1. Al<sub>5</sub>Sb<sub>3</sub>Se<sub>3</sub> (Pmm2, No. 25): PBEsol volume 28.1 Å³/atom
2. Sr<sub>2</sub>SeI<sub>2</sub> (C2/m, No. 12): rev-vdW-DF2 volume 38.5 Å³/atom
3. VPd<sub>2</sub>Ag (P4/mmm, No. 123): PBEsol volume 14.6 Å³/atom
4. Ca4SiGeO8 (Cmmm): HSE06 volume 11.1 Å³/atom
5. Pd4NiIn5 (P4/mmm): PET-OMat-S (machine-learned potential) volume 17.6 Å³/atom
6. TiSnSSe<sub>3</sub> (Cm, No. 8): r2SCAN+D3(BJ) volume 23.7 Å³/atom
7. HfZr2Se4 (P1): PET-MAD-S 1.6 (machine-learned potential) volume 22.6 Å³/atom
8. PdTl<sub>2</sub>F<sub>6</sub> (Fm-3m, No. 225): r2SCAN volume 17.3 Å³/atom
9. Ba<sub>2</sub>CaRuO<sub>6</sub> (Fm-3m, No. 225): SevenNet-0 (machine-learned potential) (remark: not the ground state) volume 15.1 Å³/atom
10. wolframite-type ferrous molybdate: PET-OMat-S (machine-learned potential) volume 11.6 Å³/atom
11. ZnTa<sub>2</sub>O<sub>6</sub> (C2/m, No. 12): r2SCAN volume 12.3 Å³/atom; vs measured: ZnTa2O6 (Pbcn): volume = 11.32 Å³/atom (diffraction)
12. Rb<sub>2</sub>K<sub>2</sub>OBr<sub>2</sub> (I4/mmm, No. 139): PBEsol volume 32.4 Å³/atom
13. Mg<sub>2</sub>Ni<sub>4</sub>C (I4<sub>1</sub>/amd, No. 141): r2SCAN volume 11.6 Å³/atom
14. Ta<sub>2</sub>TiMo<sub>5</sub> (Fmmm, No. 69): HSE06 volume 16.0 Å³/atom
15. RuPb<sub>2</sub> (I4/mcm, No. 140): HSE06 volume 21.4 Å³/atom
16. YScN<sub>2</sub> (I4<sub>1</sub>/amd, No. 141): PBEsol volume 12.8 Å³/atom
17. Mg<sub>5</sub>La<sub>2</sub>Y (I4/mmm, No. 139): PBEsol volume 26.9 Å³/atom
18. In<sub>3</sub>AlGa<sub>3</sub>P<sub>2</sub>As<sub>5</sub> (Cm, No. 8): HSE06 volume 24.4 Å³/atom
19. InGaTe<sub>5</sub> (Cmc2<sub>1</sub>, No. 36): PET-OMAD-S+D3(BJ) (machine-learned potential) volume 29.5 Å³/atom
20. NaBeP (P-6m2, No. 187): PBEsol volume 17.2 Å³/atom
21. B4PAsSb2 (R3m): r2SCAN volume 15.4 Å³/atom
22. ZrPt<sub>4</sub>Hg<sub>3</sub>Au (Fmm2, No. 42): MACE-MPA-0 (machine-learned potential) (remark: doubtful: it relaxed to a cell whose proportions differ from the given one's by over 8%) volume 18.0 Å³/atom
23. BaPbF<sub>6</sub> (R-3, No. 148): PET-MAD-S 1.6 (machine-learned potential) volume 15.1 Å³/atom; vs measured: BaPbF6 (R-3m): volume = 15.08 Å³/atom (diffraction)
24. Al3GaNPAs2 (Cm): HSE06 volume 18.4 Å³/atom